Simulation summary

Compound	Space group	Case	lab value	Functional	Result
MgZnO2	R3m, rhombohedral	-	MgZnO2 (alloy, P63mc): band gap = 4.5 eV (film)	HSE06@PBE	calculated smallest valence-to-conduction band gap at the same k-point 3.342 eV
ScCu2	I4/mmm, tetragonal	+1.6% biaxial strain parallel to (001)	-	DFT-r2SCAN	softest optical mode frequency at q = 0 (negative if unstable) 145.4 cm-1
ZrSnS4	P2/m, monoclinic	+2% uniaxial deformation along [001], cell otherwise fixed	-	PBE+D3(BJ)	ΔE vs. the undeformed cell 2.777 meV per atom; σ (uniaxial, tension positive) 2.054 GPa
Ga2SeTe2	-	two-dimensional structure	-	PET-MAD-S 1.6 (machine-learned potential)	softest optical mode frequency at q = 0 (negative if unstable) -54.99 cm-1